{"formula": "hydroxylated m-ZrO₂(1̄11) with 4.5 bridging OH/nm²", "case": "reaction butanal → C4H7O* + H* (as an enolate), surface cell area 1.33 nm²", "xc": "rev-vdW-DF2//r2SCAN+rVV10", "remark": "r2SCAN+rVV10 missed its lab check on barriers", "energy of the transition state with respect to the separated reactants [eV]": -0.52}
{"formula": "missing oxygen atom in the amorphous InGaZnO₄ network", "case": "E_F at the CBM, referenced to ½O₂", "xc": "hybrid DFT (HSE06)", "remark": "a learned potential made the glass; not checked against measurements", "std. dev. over samples of the combined lowest formation energy and long-range migration barrier, charge +2 [eV]": 0.18}
{"formula": "Si₃₂C₁₆O₄₈H₃₂ supercell representing OSG (SiCOH) with one CH₂ bridge per three oxygen bridges", "case": "reaction Si-C + H2 → Si-H + H-C of one molecule with one Si-C bond, for the bond with the lowest-lying transition state identified", "xc": "rev-vdW-DF2 on r2SCAN+rVV10 geometries", "remark": "barely checked against measurements; the glass is a bond-switching model; probably about 0.2 eV too low, to judge by coupled cluster on molecules", "ΔE‡ relative to the molecule's lowest minimum beside the bond [eV]": 2.57}
{"formula": "SiHCl₃ + CH₃CH(CH₃)OH → SiHCl₂OCH(CH₃)₂ + HCl (gas-phase protonolysis)", "xc": "ωB97X-D3(BJ)", "reacting Si-Cl bond length in reactant 1 [Å]": 2.03, "Si-Cl Mayer BO (reacting bond, reactant 1)": 1.22, "Hirshfeld stockholder charge of the first reactant's silicon atom [e]": 0.35, "r(H-O) for the reacting bond of reactant 2 [Å]": 0.96, "second-reactant Mayer bond order for the H–O bond that undergoes reaction": 0.98}
{"formula": "layer of Al adatoms on the (110) surface of Mo", "case": "supercell area of 1.12 nm²", "xc": "optB88-vdW//rev-vdW-DF2", "remark": "not checked against measurements", "adsorbate formation energy averaged over the layer, 0.9 nm⁻², taking Al(s) as the zero of energy for Al [eV]": -0.60, "adsorbate formation energy averaged over the layer, 10.7 nm⁻², taking Al(s) as the zero of energy for Al [eV]": -0.90, "adsorbate formation energy averaged over the layer, 12.5 nm⁻², taking Al(s) as the zero of energy for Al [eV]": -0.85, "adsorbate formation energy averaged over the layer, 14.3 nm⁻², taking Al(s) as the zero of energy for Al [eV]": -0.82}
{"formula": "alpha-ZnP₂", "xc": "rev-vdW-DF2", "remark": "on a k-mesh that can miss the band edges", "calculated band gap E_g [eV]": 1.40, "experiment": "band gap = 2.18 eV (single crystal, 293 K)"}
{"formula": "a regular Hf-O bond near the interface of HfO2 on Si(001)", "case": "1.7 Å into the amorphous HfO2 from interface 1, the upper (001) face of Si against HfO2, total charge 0, reaction: among the atoms of Hf-O + H2, a step that breaks Si-O and H-H and forms Si-H, O-Hf and O-H", "xc": "HISS", "remark": "one path at one site in one model; an end point may not be fully relaxed; the path dips below its start; not checked against measurements", "reaction energy, ΔE [eV]": 1.29}
{"formula": "a rearranged form of amorphous SiO2 with F, after replacing 2.8 O per nm² by 2 F each", "case": "1.45 nm² cell", "xc": "r2SCAN+rVV10", "remark": "one patch of a glass that a learned potential made", "highest occupied energy level in the top half of the slab with respect to vacuum [eV]": -9.40, "vacuum-referenced CBM projected on the upper half of the slab [eV]": -2.43}
{"formula": "YSi", "sg": "Cmcm", "case": "interstitial Y, in an open site, not as a dumbbell, lowest such form found", "xc": "DFT (r2SCAN)", "defect relaxation volume (96-site supercell) [Å3]": 24.7, "Bader net charge of the yttrium interstitial [e]": 0.65}
{"formula": "amorphous 5:1:3 indium-gallium-zinc oxide", "case": "O atom (of a hydroxyl; neighbours In at 2.21 Å (which has 6 O), In at 2.25 Å (5 O), In at 2.37 Å (6 O); H at 1.000 Å; 1.0 Å from the defect) at interstitial H (charge +1; as a hydroxyl; nearest metals Zn at 2.3 Å, In at 2.6 Å, In at 2.7 Å, In at 2.8 Å and In at 2.9 Å)", "xc": "DFT (r2SCAN)", "remark": "such values missed their lab check; a learned potential made the glass", "¹⁷O quadrupolar coupling constant C_Q [MHz]": -4.01, "quadrupolar asymmetry": 0.26}
{"formula": "Ti/NiSi₂(111), Si-terminated, CaF2-type substrate, one adsorbed Ti atom per cell", "case": "terminated with the top layer 0.78 Å above the next ((Ni)) layer, surface cell area 151 Å²", "xc": "LAK + Boltzmann transport", "remark": "the same calculation in r2SCAN missed its lab check on pure metals", "fraction of drift momentum lost in surface scattering, 1 - p (0 if specular)": 0.604, "one surface's contribution to (ρ − ρ_0)d in a thick film [μΩ cm nm]": 18.93, "diffuse surface scattering cross section per defect [Å²]": 14.2, "Δ(ρd) at 1 defect/nm², relative to the clean surface [μΩ cm nm]": 4.44}
{"formula": "amorphous In-Ga-Zn oxide (In:Ga:Zn = 1:1:2)", "case": "O atom (bonded to 4 Zn; 2.58 Å from the defect) at an O vacancy holding two H (charge 0; as two H on metals; the missing O was bonded to 2 In and 2 Zn; nearest metals Zn at 2.1 Å, Zn at 2.2 Å, In at 2.2 Å, In at 2.5 Å and Zn at 3.5 Å)", "xc": "LAK on r2SCAN geometries", "remark": "such values missed their lab check; a learned potential made the glass", "¹⁷O quadrupolar coupling constant C_Q [MHz]": -2.58}